Calculated properties

In2Ga2AlN5 in R3m, +1% uniaxial strain along [11-20] by LDA → mean atomic volume 10.3 Å^3/atom
orthorhombic ordered ZnS0.6Se0.2Te0.2 in No. 44 by LDA (remark: doubtful) → m_h* (harmonic average over directions) 0.470 m₀
Ag3AuS2 in Ibam by GGA-PBEsol → mean atomic volume 20.7 Å^3/atom; vs lab value: Ag3AuS2 (P4132): volume 19.13 Å³/atom (diffraction)
tetragonal Ag1 Hf1 in No. 129 by r²SCAN → mean atomic volume 19.3 Å^3/atom
Cd3Al2SnO8 in Cm by GGA-PBEsol → electron effective mass m* 0.22 m₀
trigonal ordered MoS0.25Se0.25Te1.5 in No. 156, (0001) in-plane biaxial strain of +0.8% by rev-vdW-DF2 → mean atomic volume 23.9 Å^3/atom
rhombohedral ordered Hf0.25Ti0.75N in No. 166 by SCAN → mean density of states in a window of roughly ±0.2 eV centred on E_F 0.372 states/eV per atom
trigonal Be1 S4 Zn3 in No. 156 by r²SCAN → mean atomic volume 18.3 Å^3/atom
breathing pyrochlore CuInCr4S8 by MACE-MPA-0 (machine-learned potential) (remark: without LO-TO splitting) → highest Γ-point phonon frequency 359 cm-1
monoclinic Br3 Cl3 Cs2 Pb1 Sn1 in No. 6, under 4.5 GPa by LAK → m_h* (harmonic average over directions) 0.253 m₀
marcasite-type RuAs2 in Pnnm by RPBE (remark: without LO-TO splitting) → highest Γ-point phonon frequency 287 cm-1
hexagonal gallium nitride by GFN1-xTB (tight binding) → elastic stiffness c44 42.47 GPa, Poisson's ratio (Hill) 0.271, Vickers hardness (empirical model) 7.991 GPa, aggregate compressional wave velocity V_P 5.600 km/s, transverse wave speed c_T in a polycrystalline solid 3.141 km/s, elastic Debye temperature θ_D 443.1 K; vs lab value: C44 105 GPa (wurtzite), Poisson's ratio 0.255 (isotropic average of measured elastic constants), Vickers hardness 12 GPa (wurtzite, single crystal, 2 N load, average, as-grown, Vickers indentation), longitudinal speed of sound 7.8 km/s (from the single-crystal elastic constants), transverse speed of sound 4.444 km/s (single crystal, average of measured single-crystal elastic constants), Debye temperature 600 K (wurtzite)
Hf2TaC3 in P-3m1 by MS2 → mean density of states in a window of roughly ±0.2 eV centred on E_F 0.220 states/eV per atom
ferroelectric orthorhombic hafnium oxide by HSEsol → computed band gap E_g 6.01 eV; vs lab value: HfO2 (phase not stated): band gap 6.0 eV (gate dielectric)
trigonal Te in P3121, -3% biaxial strain in the (0001) plane by LDA (remark: without LO-TO splitting) → highest Γ-point phonon frequency 122 cm-1; vs lab value: unstrained Te (crystalline tellurium (helical chains), P3121): highest zone-centre phonon 144 cm⁻¹ (Raman spectroscopy)
BN (boron nitride), ultrathin sheet, uniaxially strained by +2.4% along a shortest lattice vector by r²SCAN → total energy per atom referenced to zero strain 13.58 meV per atom, in-plane uniaxial stress (+ tensile, − compressive) 6.592 N/m
rhombohedral B1 C1 Hf2 in No. 166, at the lattice parameters of Hf2CN by LDA → mean density of states in a window of roughly ±0.2 eV centred on E_F 0.373 states/eV per atom, Fermi-surface average of v_F 6.332 10⁵ m/s
trigonal ordered In0.25Ga0.25Al0.5Sb in No. 156, ordering with P3m1 symmetry, 20% of pairs unlike by GGA-PBEsol → computed band gap E_g 0.00 eV
TiW4Ru5 in P4/mmm, +1.6% biaxial strain in the (001) plane by GGA-PBEsol (remark: doubtful) → total energy per atom referenced to zero strain 9.344 meV per atom
MoS2 (molybdenum disulfide), ultrathin sheet by HSE → electron affinity 4.12 eV
rhombohedral As1 Au1 Cl1 Sb1 in No. 160 by GGA-PBEsol → cell length a 3.805 Å, c 22.58 Å, theoretical density 7.553 g/cm^3, mean nearest-neighbor separation 2.728 Å
Sc2In2AlN5 in R3m, -1.2% biaxial strain in the (0001) plane by GGA-PBEsol → mean atomic volume 10.9 Å^3/atom
trigonal ordered Ga0.5Al0.5N in No. 156 by HSE → computed band gap E_g 4.13 eV
IrCo5 in Amm2, at 6 GPa by GGA-PBE → cell length a 4.057 Å, b 2.557 Å, c 13.05 Å, theoretical density 11.95 g/cm^3, mean nearest-neighbor separation 2.466 Å, shortest Ir nearest-neighbour distance 2.513 Å
tetragonal MgTiO3 (magnesium titanate) in No. 140 by LDA → enthalpy of formation -3.29 eV/atom; vs lab value: MgTiO3 (geikelite, R-3): formation enthalpy -3.2602 eV/atom (298.15 K)
trigonal Hg1 Pb4 S6 Sn1 in No. 164 by r2SCAN+rVV10 → computed band gap E_g 0.48 eV
monoclinic O10 Ta3 V1 in No. 6 by r²SCAN → computed band gap E_g 1.33 eV
2H-molybdenum ditelluride, under uniaxial strain of +3.6% in the [1-100] direction by LDA → computed direct gap E_g,dir 0.983 eV; vs lab value: unstrained MoTe2 (P63/mmc): smallest direct gap 1.03 eV (room-temperature photoluminescence)
Ga4Al2P5Sb in Cm, +0.8% biaxial strain in the (010) plane by GGA-PBEsol → cell length a 20.60 Å, b 3.913 Å, c 6.863 Å, theoretical density 3.879 g/cm^3, mean nearest-neighbor separation 2.384 Å, shortest P nearest-neighbour distance 2.337 Å
rutile cobalt(II) fluoride, (001) in-plane biaxial strain of -4.5% by HSEsol → magnetization M 0.00 μB per atom
cubic La2 Ni1 O6 Ti1 in No. 225 by GGA-PBEsol (remark: not the ground state) → enthalpy of formation -2.85 eV/atom
stannite-type copper zinc germanium selenide by CHGNet 0.3.0 (machine-learned potential) → mean atomic volume 22.6 Å^3/atom; vs lab value: volume 21.73 Å³/atom (diffraction)